First-principles data

Pb8S7Se in Fmm2
functional: LDA
mean atomic volume: 24 Å³/atom

IrNiRu2Si8 in P2/m
functional: PBEsol
mean atomic volume: 14 Å³/atom

CuInSi in I4mm
functional: rev-vdW-DF2
mean atomic volume: 17 Å³/atom

high quartz (silica), biaxial ε∥ = -1%, (0001) plane
functional: PET-OMat-S+D3(BJ) (machine-learned potential)
mean atomic volume: 14 Å³/atom
lab value: unstrained SiO2 (P6222): volume 13.23 Å³/atom (diffraction)

AgCl2Cu in P4/mmm
functional: MACE-MPA-0+D3(BJ) (machine-learned potential)
mean atomic volume: 19 Å³/atom

Ge3Pd5Ru in Amm2
functional: r2SCAN
mean atomic volume: 15 Å³/atom

zinc-blende ZnSe in F-43m
functional: PBE
mean atomic volume: 24 Å³/atom
lab value: volume 22.76 Å³/atom (diffraction)

MoSSe3W in P3m1
functional: PBE+D3(BJ)
mean atomic volume: 19 Å³/atom

HfO6Pb2Ti in I4mm
functional: SevenNet-0 (machine-learned potential)
mean atomic volume: 14 Å³/atom

HgNi3O4 in Pm-3n
functional: r2SCAN
mean atomic volume: 10 Å³/atom

HfN8TiZr6 in P2/m, uniaxially strained by -3% along [010]
functional: PBEsol
mean atomic volume: 11 Å³/atom

silver in R-3m, uniaxially strained by -3% along [1-100]
functional: PET-OMAD-S (machine-learned potential)
mean atomic volume: 16 Å³/atom
lab value: unstrained Ag (Fm-3m): volume 16.87 Å³/atom (diffraction)

CoFe3Li4O8 in R-3m, uniaxially strained by -1% along [0001]
functional: PET-OMat-S (machine-learned potential)
mean atomic volume: 9 Å³/atom

ZrScInC in P-6m2
functional: PBEsol
mean atomic volume: 18 Å³/atom

NaZnHBr2 in Pmmm
functional: PBE
mean atomic volume: 21 Å³/atom

Cu5NiSn2 in Amm2
functional: PBEsol
mean atomic volume: 14 Å³/atom

gamma-CuBr in F-43m
functional: PBE+D3
mean atomic volume: 23 Å³/atom
lab value: volume 23.09 Å³/atom (diffraction)

Al2AsCaGa in P3m1
functional: PW91
mean atomic volume: 22 Å³/atom

BeNaSb in P63/mmc, biaxial ε∥ = -0.8%, (0001) plane
functional: r2SCAN
mean atomic volume: 23 Å³/atom
lab value: unstrained BeNaSb (P63/mmc): volume 23.10 Å³/atom (diffraction)

GeO2Sn in P4/nmm
functional: LDA
mean atomic volume: 15 Å³/atom

AsGa4PSb2 in P3m1
functional: PBE
mean atomic volume: 26 Å³/atom

GeSi2N4 in Pm, -1.6% uniaxial strain along [100]
functional: PET-MAD-S 1.6 (machine-learned potential)
mean atomic volume: 11 Å³/atom

NiAs-type molybdenum mononitride
functional: PBE
mean atomic volume: 10 Å³/atom
lab value: MoN (P63mc): volume 10.01 Å³/atom (diffraction)

CoGeNi3Si3 in Pm
functional: LDA
mean atomic volume: 12 Å³/atom

elpasolite dipotassium sodium hexafluoroaluminate, biaxial ε∥ = +2%, (111) plane
functional: r2SCAN
mean atomic volume: 14 Å³/atom
lab value: unstrained K2NaAlF6 (Fm-3m): volume 13.36 Å³/atom (diffraction)

O6PbSrTi2 in P4/mmm
functional: RPBE
mean atomic volume: 13 Å³/atom

indium nitride in F-43m
functional: WC
mean atomic volume: 16 Å³/atom
lab value: InN (P63mc): volume 15.39 Å³/atom (diffraction)

Cu2NPPb in P4/mmm, pressure: 2 GPa
functional: PET-OMat-S (machine-learned potential)
mean atomic volume: 16 Å³/atom

CN3Ti4 in C2/m, biaxial ε∥ = -1.2%, (001) plane
functional: PBEsol
mean atomic volume: 9 Å³/atom

Co2NbRu in P4/mmm
functional: PBEsol
mean atomic volume: 12 Å³/atom

MnO2Zn in I41/amd
functional: PBEsol
mean atomic volume: 10 Å³/atom

ZrTiPd2Si4 in Pm, -1% biaxial strain in the (100) plane
functional: PET-OMAD-S (machine-learned potential)
mean atomic volume: 15 Å³/atom